{"compound": "CoRuSi2", "space_group": "No. 123", "method": "SCAN", "mean atomic volume [Å³ per atom]": 11.2}
{"compound": "In3Lu", "space_group": "No. 221", "method": "LDA", "mean atomic volume [Å³ per atom]": 22.1, "observed": "volume 23.59 Å³/atom (diffraction)"}
{"compound": "cubic Al3Zr", "method": "PBEsol", "mean atomic volume [Å³ per atom]": 16.9, "observed": "Al3Zr (I4/mmm): volume 17.34 Å³/atom (diffraction)"}
{"compound": "SnPbS2", "space_group": "No. 166", "method": "PBE", "mean atomic volume [Å³ per atom]": 26.1}
{"compound": "rock-salt CaS", "space_group": "Fm-3m", "system": "at 1 GPa", "method": "PET-OMAD-S (machine-learned potential)", "mean atomic volume [Å³ per atom]": 22.0, "observed": "CaS (Fm-3m) at ambient pressure: volume 23.03 Å³/atom (diffraction)"}
{"compound": "ordered Mg0.5Zn0.5Se", "space_group": "No. 8", "method": "PBE", "mean atomic volume [Å³ per atom]": 25.2}
{"compound": "VTiCN", "space_group": "No. 156", "method": "WC", "mean atomic volume [Å³ per atom]": 9.2}
{"compound": "bcc Na", "method": "optB88-vdW", "mean atomic volume [Å³ per atom]": 35.6, "observed": "volume 37.71 Å³/atom (5 K, diffraction)"}
{"compound": "rock-salt KBr", "space_group": "No. 225", "system": "at a pressure of 3 GPa", "method": "PET-OMAD-S (machine-learned potential)", "mean atomic volume [Å³ per atom]": 30.6, "observed": "KBr (Fm-3m) at ambient pressure: volume 35.94 Å³/atom (diffraction)"}
{"compound": "NiRu", "space_group": "No. 166", "method": "SevenNet-l3i5 (machine-learned potential)", "mean atomic volume [Å³ per atom]": 12.7}
{"compound": "tetragonal GeS2", "space_group": "No. 122", "method": "MS2", "mean atomic volume [Å³ per atom]": 24.2, "observed": "volume 22.88 Å³/atom (diffraction)"}
{"compound": "NiAs-type MgSe", "space_group": "P63/mmc", "method": "MACE-MPA-0 (machine-learned potential)", "mean atomic volume [Å³ per atom]": 21.1}